Calculated properties

Compound	Space group	experiment	Method	Volume [Å³/atom]
Ni₂La₃B₂N₃	I4/mmm, tetragonal	volume = 14.30 Å³/atom (diffraction)	PET-OMat-S (machine-learned potential)	14.2